Calculated properties

formula  symmetry  system  functional  volume [Å³/atom]  lab value
VN  F-43m  -  PW91  10.9  VN (Fm-3m): volume = 8.82 Å³/atom (293 K, diffraction)
ordered W0.5Mo0.5N  P-3m1  +1% equibiaxial strain in (0001)  PBEsol  10.0  -